First-principles data

We ran r2SCAN+rVV10 on ordered Bi₂Se₂Te₀.₅S₀.₅ (C2/m, No. 12) and found that its directional harmonic mean hole mass ⟨1/m_h*⟩⁻¹ is 0.286 m₀.
When BaFeIrO6 (P312) (at 1.5 GPa) is calculated with PBEsol, the B_0 is 108 GPa.
We ran GFN1-xTB (tight binding) on γ-O₅Ti₃ (-2.4% uniaxial strain along [100]) and found that its volume per atom is 9 A^3/atom. As measured, unstrained O5Ti3 (C2/c) has a volume of 10.68 Å³/atom (300 K, diffraction).
When Hf₃Zr₃PdSb₂ (hafnium zirconium palladium antimonide) (P6̄2m, No. 189) is calculated with PET-OMAD-S (machine-learned potential), the wavenumber of the lowest-lying optical phonon at the Brillouin zone centre (negative if imaginary) is 89.41 cm^-1.
We ran PBEsol on Ta₂WB₆ (tantalum tungsten boride) (R3̄m, No. 166) (+1% uniaxial strain along [11-20]) and found that its N(E) within ~0.2 eV of E_F is 0.388 states/eV per atom, its strain energy E_s is 1.324 meV per atom and its uniaxial stress (+ tensile, − compressive) is 4.620 GPa.
We ran r²SCAN on LaAu₃O₄ (lanthanum gold oxide) (Pm3̄n, No. 223) and found that its volume per atom is 15 A^3/atom.
We ran WC on Zr2AgGa3 (R-3m) (remark: doubtful: it includes the strain energy of another functional's geometry) and found that its formation energy is -0.5 eV atom⁻¹.
When the Ba-Li-Pt compound BaLiPt (P4/nmm, No. 129) is calculated with PBEsol, the single-crystal elastic constant C44 is 23.24 GPa, the Poisson's ratio (Hill) is 0.302, the longitudinal wave velocity of the polycrystalline aggregate is 2.848 km s⁻¹, the polycrystalline shear wave velocity is 1.515 km s⁻¹ and the Debye temperature Θ_D from the average sound velocity is 176.1 K.
When VPt (Pm-3m) (on the lattice of TiPt) is calculated with PBEsol, the optical constant k at λ = 589 nm is 2.529.
We ran HSE06 on InCrBF6 (P1) (spins 120° spiral) and found that its maximum site-projected spin moment is 3.676 μB and its ΔE relative to the FM-initialised state is 0.216 meV per Cr atom.
We ran PBEsol on Pb2CoTeO6 (R-3) (+1.2% uniaxial strain along [0001]) and found that its maximum site-projected spin moment is 2.535 μB, its strain energy E_s is 0.895 meV per atom and its uniaxial stress (+ tensile, − compressive) is 2.047 GPa. Experiment gives Pb2CoTeO6 (P21/c) an ordered moment of 2.43 μB (for Co, at 5 K, by neutron diffraction, on a powder).
When TaSe2 (R-3m) (-0.8% biaxial strain in the (0001) plane) is calculated with r2SCAN+rVV10, the N(E) within ~0.2 eV of E_F is 0.507 states/eV per atom and the ⟨v_F⟩ is 5.261 10⁵ m/s.
We ran LDA on C₂₂H₁₂Se₄ (P1̄, No. 2) and found that its formation energy is 0.1 eV atom⁻¹.
We ran PBEsol on Ta4Cr3 (I4/mmm) and found that its N(E) within ~0.2 eV of E_F is 1.112 states/eV per atom.
When BiPTe2S4 (P1) is calculated with r²SCAN, the computed E_g^dir is 1.417 eV.
We ran PET-OMat-S (machine-learned potential) on Nb₃Si₂ (niobium silicide) (P4/mbm, No. 127) (-3% biaxial strain in the (110) plane) and found that its volume per atom is 16 A^3/atom.